Simulation summary

Ir7Sc4Si6 (Im-3m, cubic), N_{i}^×, 34-atom cell | r2SCAN | density of states within about 0.4 eV of the Fermi level 0.361 states/eV per atom
Ti2SnBa3O9 (Cmm2, orthorhombic), V_{O}^× (next to 1 Sn and 1 Ti), 30-atom cell | HSEsol | theoretical widest gap near the Fermi level 2.685 eV | theoretical gap between filled and empty levels 2.685 eV
4H-Ag (P63/mmc), Pt substituting for Ag (site 2 of 2), 1 in 36 | PBEsol (remark: doubtful: it includes the strain energy of another functional's geometry) | substitution energy 0.12 eV
ordered Sn0.5Ge0.5Se2, freestanding sheet | PBE+D3(BJ) | theoretical band gap 0.29 eV
rhombohedral elemental antimony (R-3m, rhombohedral), As_{Sb}, 1 in 32 | PBE | lattice constant a 4.361 Å | lattice constant c 11.54 Å | mean distance from the doped site to its 3 nearest neighbours 2.771 Å | change in volume per atom -0.878 %
Cd2Ta2O7 (Fd-3m), neutral Ta vacancy, 44-atom cell | PBEsol | mean outward shift of the defect site's first shell of neighbours 0.411 Å | largest shift of a host atom 0.792 Å
HfTi2Ta2NbN6 (Pmm2) | PBE | mean distance from Ta to its 6 nearest neighbours 2.205 Å
chalcopyrite CuInSe2 (I-42d), (110) surface, 4.1 Å film | PET-OMat-S (machine-learned potential) | surface energy 0.28 J/m²
wurtzite zinc monoselenide(10-10) surface, 3.5 Å film | PBEsol (remark: doubtful: it includes the strain energy of another functional's geometry) | surface energy 0.39 J/m² [experiment: ZnSe (F-43m): surface energy 0.6 J/m² ((110) face, fracture energy, fracture experiments)]
ordered Hf0.75Zr0.25N (Pmmm, orthorhombic) | rSCAN | density of states within about 0.4 eV of the Fermi level 0.292 states/eV per atom
chromium sesquiselenide (R-3, rhombohedral), O_{i}^×, 30-atom cell, Se-rich | PBEsol | formation energy -0.53 eV
NiPdCoMn(110) surface (Pmm2, orthorhombic), 4.2 Å film | MACE-MPA-0 (machine-learned potential) | surface energy 1.48 J/m²
Al2In3AsSb4(11-20) surface (R3m, rhombohedral), 6.7 Å film | PBEsol | electron affinity 4.67 eV
WMo2C3 (P-6m2), neutral C vacancy (next to 6 Mo), 24-atom cell, from the pure elements | PBEsol | formation energy 2.62 eV
MoWSSe3 (P3m1, trigonal), Se_{W}^×, under -2% of biaxial strain in the (0001) plane, 24-atom cell | PBE+D3(BJ) | net spin moment of the cell 0.088 μB | largest spin moment on one atom 0.037 μB
rubidium calcium trifluoride (Pm-3m, cubic), V_{Rb}^×, 40-atom cell | r2SCAN | net spin moment of the cell 1 μB
L12 PdAu3 (Pm-3m) | PET-MAD-S 1.6 (machine-learned potential) | formation energy -0.08 eV per atom [experiment: PdAu3 (alloy, Fm-3m): formation enthalpy -32 kJ/mol (298 K, direct reaction calorimetry)]
ordered Sc0.75Al0.25N (Pmmm, orthorhombic) | PBEsol | volume 10.6 Å³ per atom
MoGeSi (I4mm, tetragonal) | PBEsol | density of states within about 0.4 eV of the Fermi level 0.194 states/eV per atom
Ga3PAs2(100) surface (Imm2, orthorhombic), 7.9 Å film | PET-OMat-S (machine-learned potential) | surface energy 0.59 J/m²
HfTiSi2 (P21/m), (010) surface, 5.5 Å film | r2SCAN | work function 3.95 eV
ordered Ge0.625Si0.375 (P3m1, trigonal), V_{Si}^× (site 3 of 3), 32-atom cell, Ge-rich | RPBE (remark: doubtful: it includes the strain energy of another functional's geometry) | formation energy 1.92 eV
PbSnSi2 (P3m1, trigonal) | PET-OMAD-S (machine-learned potential) | elastic constant C44 22.61 GPa | highest zone-centre vibration of the computed cell 319.8 cm⁻¹ | energy of mixing from SnSi3 and SnPb3 in the P3m1 structure 150.1 meV/atom
HfTi2VO8 (Cmmm) | LDA | largest spin moment on one atom 0.801 μB
SnHfS4(010) surface (Pc, monoclinic), 18.9 Å film | PBEsol | mean distance to the nearest neighbour 2.508 Å | distance between the film's outermost nuclei 18.21 Å | shortest distance between two atoms 2.431 Å
SnPtSe4 (P2/c), sheet, 1 layer | rev-vdW-DF2 | mean distance to the nearest neighbour 2.555 Å | height between the outermost atoms 3.042 Å | lattice constant a 6.518 Å | lattice constant b 7.556 Å
MoTiN2 (P-3m1, trigonal) | PET-OMAD-S (machine-learned potential) | shear modulus (Hill average) 188.0 GPa | Young's modulus (Hill average) 467.7 GPa | elastic constant C11 498.4 GPa | elastic constant C12 161.3 GPa | elastic constant C13 202.3 GPa | elastic constant C33 644.1 GPa
Cu3Co (C2/c, monoclinic) | PBEsol | lattice constant a 5.026 Å | lattice constant b 10.04 Å | lattice constant c 4.291 Å | density 9.346 g/cm³ | mean distance to the nearest neighbour 2.455 Å | β of the conventional cell 125.0 °
ordered In0.5Al0.5As (Cm, monoclinic) | PBEsol | mean electron effective mass 0.05 electron masses
L10 AuCu (P4/mmm), (110) surface, 12.0 Å film | r2SCAN (remark: doubtful: it includes the strain energy of another functional's geometry) | surface energy 1.29 J/m²
lutetium oxide chloride (P4/nmm, tetragonal) | SevenNet-l3i5 (machine-learned potential) | volume 19.1 Å³ per atom
elemental iron(110) surface (Fm-3m, cubic), 6.0 Å film | revPBE (remark: doubtful) | density of states within about 0.2 eV of the Fermi level 1.909 states/eV per atom